HSE06 run on CuFeI₄ (space group C2), Mn incorporated on the Fe sublattice, 1/6 substitution finished: theoretical widest gap in the density of states around E_F = 1.365 eV, theoretical HOMO-LUMO gap = 0.297 eV, total spin moment m_s of the cell = 1 μ_B, highest spin moment of any atom = 4.380 μ_B
DD-r²SCANH run on alpha-SrCN2 (space group Pnma), Ba substituting for Sr, 1 in 8 finished: theoretical widest gap in the density of states around E_F = 6.148 eV, theoretical HOMO-LUMO gap = 6.148 eV
HSE06 run on CaZn₃F₈ (space group Cm) finished: theoretical widest gap in the density of states around E_F = 6.346 eV, theoretical HOMO-LUMO gap = 6.346 eV
HSE06 run on HfTiGe₂O₈ (space group Pm), S incorporated on the O sublattice (site 7 of 8), 1/32 substitution (remark: doubtful: the cells may differ in a second way, such as a distortion that only some of them made, so their differences needn't come from the stated change) finished: theoretical widest gap in the density of states around E_F = 3.319 eV, theoretical HOMO-LUMO gap = 3.319 eV
PBEsol0 run on dilithium peroxide (space group P4₂/mnm) finished: theoretical widest gap in the density of states around E_F = 6.072 eV, theoretical HOMO-LUMO gap = 6.072 eV [experimental value: LiO (P63/mmc): optical gap = 3.0 eV (powder, 295 K, UV/Vis diffuse reflectance)]
HSE06 run on K5CuSb2 (space group R-3m), Ag substituting for Cu, 1 in 4 finished: theoretical widest gap in the density of states around E_F = 1.459 eV, theoretical HOMO-LUMO gap = 1.459 eV
PBEsol run on TiSi₂C₃ (space group Cm), Ga incorporated on the Si sublattice (site 1 of 4), 1/16 substitution finished: theoretical widest gap in the density of states around E_F = 1.305 eV, theoretical HOMO-LUMO gap = 0.046 eV
r²SCAN+rVV10 run on WMo₃S₂Se₆ (space group Pm), Ta incorporated on the Mo sublattice (site 2 of 3), 1/6 substitution (remark: doubtful: the moment doesn't fit the electron count, so bands are partly filled on this k-mesh) finished: theoretical widest gap in the density of states around E_F = 0.596 eV, theoretical HOMO-LUMO gap = 0.000 eV
HSE06 run on Cs3Li3As2 (space group R-3m) finished: theoretical widest gap in the density of states around E_F = 1.708 eV, theoretical HOMO-LUMO gap = 1.708 eV
r²SCAN run on ordered Sn₀.₂Ge₀.₄Si₀.₄ (space group P1̄), Al incorporated on the Sn sublattice, 1/6 substitution finished: theoretical widest gap in the density of states around E_F = 0.349 eV, theoretical HOMO-LUMO gap = 0.000 eV
HSE06 run on ramsdellite titanium(IV) oxide (space group Pnma), Na incorporated on the Ti sublattice, 1/8 substitution finished: theoretical widest gap in the density of states around E_F = 1.957 eV, theoretical HOMO-LUMO gap = 1.957 eV, total spin moment m_s of the cell = 3 μ_B, highest spin moment of any atom = 1.011 μ_B [experimental value: undoped TiO2 (phase not stated): band gap = 3.2 eV (bulk)]
r²SCAN run on ordered Ga₀.₈Al₀.₂As (space group Cm), Sn incorporated on the Ga sublattice (site 2 of 2), 1/12 substitution finished: theoretical widest gap in the density of states around E_F = 0.931 eV, theoretical HOMO-LUMO gap = 0.000 eV [experimental value: Ga0.8Al0.2As (alloy, F-43m): band gap = 1.76 eV (film, low temperature, -400 mV bias, photocurrent onset)]
PBEsol run on TaNbO5 (space group C2), N substituting for O (site 2 of 6), 5% N finished: theoretical widest gap in the density of states around E_F = 1.976 eV, theoretical HOMO-LUMO gap = 0.000 eV
HSE06 run on Zn₂MnPN₄ (space group Fmm2) finished: theoretical widest gap in the density of states around E_F = 1.221 eV, theoretical HOMO-LUMO gap = 1.142 eV, highest spin moment of any atom = 3.560 μ_B
HSE06 run on ordered Sn₀.₄Ge₀.₂Si₀.₄ (space group P1), neutral Sn antisite on the Ge site (next to 2 Si and 2 Sn), 30-atom simulation cell finished: theoretical widest gap in the density of states around E_F = 0.847 eV, theoretical HOMO-LUMO gap = 0.847 eV
HSE06 run on AlHfNbO₆ (space group P4₂nm), neutral Nb antisite on the Hf site, 36-atom simulation cell finished: theoretical widest gap in the density of states around E_F = 2.155 eV, theoretical HOMO-LUMO gap = 1.549 eV, total spin moment m_s of the cell = 1 μ_B, highest spin moment of any atom = 0.328 μ_B
HSE06+D3 run on NaCN₄H₃O (space group Pmma), B incorporated on the C sublattice, 1/4 substitution finished: theoretical widest gap in the density of states around E_F = 2.961 eV, theoretical HOMO-LUMO gap = 1.858 eV, total spin moment m_s of the cell = 1 μ_B, highest spin moment of any atom = 0.152 μ_B
HSE06 run on lutetium disilicate (space group C2/m), S incorporated on the O sublattice (site 3 of 3), 1/28 substitution finished: theoretical widest gap in the density of states around E_F = 5.426 eV, theoretical HOMO-LUMO gap = 5.426 eV [experimental value: undoped Lu2Si2O7 (C2/m): optical gap = 7.15 eV (10 K, exciton peak in synchrotron VUV luminescence excitation)]
HSE06 run on MoSeTe (space group P6₃mc), neutral Te monovacancy, 24-atom simulation cell finished: theoretical widest gap in the density of states around E_F = 0.647 eV, theoretical HOMO-LUMO gap = 0.647 eV
TASK run on stibnite Sb2S3 (space group Pnma) finished: theoretical widest gap in the density of states around E_F = 1.984 eV, theoretical HOMO-LUMO gap = 1.984 eV [experimental value: band gap = 1.78 eV (298 K, direct)]
HSE06 run on Cd₂Zn₂S₃Se (space group Amm2) finished: theoretical widest gap in the density of states around E_F = 2.063 eV, theoretical HOMO-LUMO gap = 2.063 eV
HSE06 run on Mg2PbF6 (space group P-31m), neutral Mg interstitial, 27-atom cell finished: theoretical widest gap in the density of states around E_F = 4.309 eV, theoretical HOMO-LUMO gap = 1.972 eV
GW (G0W0@r²SCAN) run on K2NiF4-type calcium orthosilicate, Sb incorporated on the Si sublattice, 1/5 substitution finished: theoretical widest gap in the density of states around E_F = 3.365 eV, theoretical HOMO-LUMO gap = 1.778 eV
DD-RSH-CAM run on Ga₂S₂Te (space group I4₁md), Fe incorporated on the Ga sublattice, 1/16 substitution finished: theoretical widest gap in the density of states around E_F = 2.783 eV, theoretical HOMO-LUMO gap = 2.783 eV, total spin moment m_s of the cell = 5 μ_B, highest spin moment of any atom = 4.161 μ_B
HISS run on In₃SeF₇, Cl incorporated on the F sublattice (site 1 of 3) in a sheet, 1/21 substitution finished: theoretical widest gap in the density of states around E_F = 5.147 eV, theoretical HOMO-LUMO gap = 5.147 eV
r²SCAN run on Ba₂TaN₃ (space group C2/c), As incorporated on the N sublattice (site 1 of 4), 1/12 substitution finished: theoretical widest gap in the density of states around E_F = 1.957 eV, theoretical HOMO-LUMO gap = 1.957 eV
SOGGA11 run on In₂Ti₂O₇ (space group C2/m) finished: theoretical widest gap in the density of states around E_F = 3.542 eV, theoretical HOMO-LUMO gap = 3.542 eV
HSE06 run on Pb₅S₂Se₂Te (space group Cm), In incorporated on the Pb sublattice (next to 3 S and 3 Se), 1/15 substitution finished: theoretical widest gap in the density of states around E_F = 0.766 eV, theoretical HOMO-LUMO gap = 0.000 eV
revPBE0 run on MgMnVP₂O₈F₂ (space group P1̄) (remark: doubtful) finished: theoretical widest gap in the density of states around E_F = 1.633 eV
HSE06 run on InAl4P3Sb2 (space group Cm), As substituting for P (site 3 of 3), 1 in 9 finished: theoretical widest gap in the density of states around E_F = 1.615 eV, theoretical HOMO-LUMO gap = 1.615 eV
HSE06 run on InAl₃As₃Sb (space group C2), neutral As antisite on the Al site (next to 2 As and 2 Sb), 48-atom simulation cell finished: theoretical widest gap in the density of states around E_F = 0.606 eV, theoretical HOMO-LUMO gap = 0.433 eV
PBEsol run on K₂CdSnS₄ (space group C2), I incorporated on the S sublattice (site 2 of 2), with 4.17% iodine finished: theoretical widest gap in the density of states around E_F = 0.867 eV, theoretical HOMO-LUMO gap = 0.234 eV [experimental value: undoped K2CdSnS4 (monoclinic): band gap = 2.2 eV]